First-principles data

With GLLB-SC, we obtain for alpha-lithium metaborate (remark: doubtful) a hole mass (harmonic mean over directions) of 2.459 m_e. With PBEsol, we obtain for Al3P2As (I-4m2) (remark: doubtful: it includes the strain energy of another functional's geometry) a formation energy of -0.5 eV/atom. With PBE, we obtain for Al6Se7 (P2_1/m) (under biaxial strain of +1% in the (100) plane) an energy relative to the unstrained cell of 1.120 meV/atom and a mean in-plane stress, positive in tension of 0.897 GPa. Calculations on Zr8CN7 (C2/m) with PET-MAD-S 1.6 (machine-learned potential) yield a lowest optical phonon at the zone centre (negative if imaginary) of 118.9 cm⁻¹. With PET-OMAD-S (machine-learned potential), we obtain for Al2Ga2PAs3 (Pm) a volume of 22 Å³/atom. With RPBE, we obtain for Sb2Ti2O7 (Fd-3m) (same cell size and shape as Sb2Sn2O7) (remark: doubtful) a hole mass (harmonic mean over directions) of 2.216 m_e. Calculations on PdPtSi2 (Pmn21) (+1% biaxial strain in the (001) plane) with r²SCAN yield a longest distance from Pd to its first shell of neighbours of 2.920 Å and a strain normal to the (001) plane of -0.979 %. Calculations on WMoSe4 (P-6m2) with r²SCAN (remark: doubtful: it includes the strain energy of another functional's geometry) yield a formation energy of -0.7 eV/atom. With PBE, we obtain for AlGaO3 (R-3) (under biaxial strain of -1.5% in the (0001) plane) a volume of 9 Å³/atom. Calculations on Cd2RbCsF6 (Fm-3m) with RPBE yield a mean electron effective mass of 0.43 m_e. With SevenNet-l3i5 (machine-learned potential), we obtain for CuRh (P-6m2) a shear modulus (Hill average) of 61.00 GPa, a Young's modulus (Hill average) of 165.9 GPa, an elastic constant C11 of 306.1 GPa, an elastic constant C12 of 179.7 GPa, an elastic constant C13 of 127.7 GPa and an elastic constant C33 of 302.9 GPa. When unstrained Be2MgP2 (P-3m1) is measured, a = 3.65, c = 6.222 Å (Guinier X-ray powder diffraction). With LDA, we obtain for Be2MgP2 (P-3m1) (-1.6% [11-20] uniaxial strain) a lattice constant a of 3.596 Å, a lattice constant c of 6.146 Å, a density of 2.541 g/cm³, a mean distance to the nearest neighbour of 2.258 Å, a shortest distance from Be to its first shell of neighbours of 2.165 Å and a longest distance from Be to its first shell of neighbours of 2.206 Å.